{"compound": "Mo1 Se2 Te2 W1", "space_group": "P3m1", "system": "+1.5% biaxial strain in the (0001) plane", "method": "PBE+D3(BJ)", "m_e* [m0]": 0.51}
{"compound": "Cr1 Mn2 S3", "space_group": "C2/m", "method": "PBEsol", "ΔE_f [eV per atom]": -0.61}
{"compound": "Fe3 Ni5 Pt4", "space_group": "Pmmm", "system": "+1.2% uniaxial strain along [001]", "method": "r2SCAN", "net magnetization [μ_B/atom]": 1.28}
{"compound": "Nb2 S5", "space_group": "Pmmn", "method": "r2SCAN", "v_t (polycrystal) [km s⁻¹]": 1.450, "θ_D from elastic constants [K]": 157.6}
{"compound": "Au2 Ba1 Mn1", "space_group": "P4/mmm", "system": "+0.5% biaxial strain in the (110) plane", "method": "PBE", "net magnetization [μ_B/atom]": 1.06}
{"compound": "niobium diphosphide (NbP₂)", "space_group": "I4/mmm", "system": "on the lattice of NbAs2", "method": "MACE-MPA-0 (machine-learned potential)", "C44 [GPa]": 42.61, "VRH Poisson's ratio": 0.148, "longitudinal sound speed in the polycrystalline material [km s⁻¹]": 5.407, "v_t (polycrystal) [km s⁻¹]": 3.475, "θ_D from elastic constants [K]": 442.4}
{"compound": "CoCuGeSi", "space_group": "Pm", "method": "PBE", "density of states within about 0.2 eV of the Fermi energy [states/eV per atom]": 0.350}
{"compound": "tantala (Ta₂O₅)", "space_group": "Pmm2", "system": "+1% uniaxial strain along [001]", "method": "PET-OMat-S (machine-learned potential)", "mean atomic volume [Å^3/atom]": 12.8, "experimental value": "unstrained Ta2O5 (Pmmm): volume = 12.73 Å³/atom (diffraction)"}
{"compound": "NbW3CN3", "space_group": "Cm", "method": "PET-OMAD-S (machine-learned potential)", "mean atomic volume [Å^3/atom]": 12.2}
{"compound": "Gd1 Hg1 Pb1", "space_group": "P6₃/mmc", "method": "PBE", "a [Å]": 5.207, "c-axis lattice parameter [Å]": 7.025, "crystallographic density D_x [g/cm³]": 11.38, "avg. NN distance r_NN [Å]": 3.165}
{"compound": "Na2MgFeF7", "space_group": "Imma", "method": "PBE+U", "largest atomic spin magnetic moment [μ_B]": 4.440}
{"compound": "Li1 Pd1 Sn2", "space_group": "Fm3̄m", "method": "PBEsol", "ΔE_f [eV per atom]": -0.41}
{"compound": "S6 Sb2 W1", "space_group": "Aea2", "method": "PBEsol", "theoretical electronic band gap [eV]": 0.49}
{"compound": "Al2 Ga5 In1 S8", "space_group": "P3m1", "method": "PBE+D3(BJ)", "crystallographic density D_x [g/cm³]": 3.661, "avg. NN distance r_NN [Å]": 2.359, "a [Å]": 3.609, "c-axis lattice parameter [Å]": 31.12, "average of the 3 shortest interatomic distances from the S site [Å]": 2.359}
{"compound": "Au4 In1 Sn1", "space_group": "C2", "method": "PBEsol", "ΔE_f [eV per atom]": -0.12}
{"compound": "Al1 In3 N2 Sb2", "space_group": "Pmm2", "method": "PBEsol", "mean atomic volume [Å^3/atom]": 21.9}
{"compound": "CuNiSn2", "space_group": "P-3m1", "method": "PBE+rVV10L", "remark": "doubtful: it includes the strain energy of another functional's geometry", "ΔE_f [eV per atom]": -0.18}
{"compound": "KCrSSe", "space_group": "R3m", "method": "PBE", "theoretical electronic band gap [eV]": 1.04}
{"compound": "Ge1 O8 Sn1 Zr2", "space_group": "I4̄2m", "method": "r2SCAN", "ΔE_f [eV per atom]": -2.73}
{"compound": "Cd4 S1 Te7 Zn4", "space_group": "Cm", "system": "-1% biaxial strain in the (100) plane", "method": "Stillinger-Weber (force field)", "energy difference ΔE with respect to the unstrained lattice [meV per atom]": 1.597, "avg. in-plane stress (+ = tension) [GPa]": -0.851}
{"compound": "Ba1 Bi1 Hf1 Na1 O6", "space_group": "F4̄3m", "method": "HSE06@PBE", "theoretical electronic band gap [eV]": 2.81}
{"compound": "Au3 Cu3 Sb1 Sn5", "space_group": "P3m1", "method": "PBEsol", "ΔE_f [eV per atom]": -0.14}
{"compound": "chalcopyrite lithium indium selenide", "space_group": "I4̄2d", "method": "PBEsol", "G_Hill [GPa]": 12.54, "isotropic Young's modulus in the Voigt–Reuss–Hill (VRH) scheme [GPa]": 33.22, "C11 [GPa]": 39.16, "C12 [GPa]": 23.81, "C13 [GPa]": 28.13}
{"compound": "CdPTe3", "space_group": "C2/m", "system": "-1.5% uniaxial strain along [100]", "method": "PBE+D3(BJ)", "a [Å]": 6.876, "unit cell dimension b [Å]": 12.16, "c-axis lattice parameter [Å]": 7.422, "crystallographic density D_x [g/cm³]": 5.886, "avg. NN distance r_NN [Å]": 2.527, "d_min(Cd–first shell) [Å]": 2.993}
{"compound": "Cd3Mg4O7", "space_group": "Imm2", "system": "+1% uniaxial strain along [010], other dimensions held", "method": "LDA", "m_e* [m0]": 0.22}
{"compound": "molybdenum mononitride (MoN)", "space_group": "P6₃/mmc", "system": "+1.6% biaxial strain in the (0001) plane", "method": "PBEsol", "density of states within about 0.2 eV of the Fermi energy [states/eV per atom]": 0.393, "energy difference ΔE with respect to the unstrained lattice [meV per atom]": 11.12, "avg. in-plane stress (+ = tension) [GPa]": 11.01}
{"compound": "Si5 Sn3", "space_group": "R3m", "method": "PBEsol", "crystallographic density D_x [g/cm³]": 4.107, "avg. NN distance r_NN [Å]": 2.441, "a [Å]": 4.140, "c-axis lattice parameter [Å]": 40.58, "average of the 4 shortest interatomic distances from the Sn site [Å]": 2.606}
{"compound": "bismuth scandate (BiScO₃)", "space_group": "R3c", "system": "at 2.5 GPa", "method": "PET-OMat-S (machine-learned potential)", "mean atomic volume [Å^3/atom]": 13.7, "experimental value": "BiScO3 (C2) at ambient pressure: volume = 13.73 Å³/atom (diffraction)"}
{"compound": "AgIn2Sn2", "space_group": "I4/mmm", "system": "+1% uniaxial strain along [110]", "method": "PBE+D3(BJ)", "density of states within about 0.2 eV of the Fermi energy [states/eV per atom]": 0.417}
{"compound": "Mo", "space_group": "Im-3m", "method": "r2SCAN", "bulk elastic modulus [GPa]": 274, "experimental value": "bulk modulus = 261 GPa (bcc)"}
{"compound": "O8 Si3 Sn1", "space_group": "C2", "system": "-3.6% biaxial strain in the (001) plane", "method": "PBEsol", "m_e* [m0]": 0.70}
{"compound": "PZO (PbZrO₃)", "space_group": "Cmcm", "system": "+0.8% uniaxial strain along [100]", "method": "PET-OMat-S (machine-learned potential)", "mean atomic volume [Å^3/atom]": 14.5, "experimental value": "unstrained PbZrO3 (Pbam): volume = 14.25 Å³/atom (300 K, diffraction)"}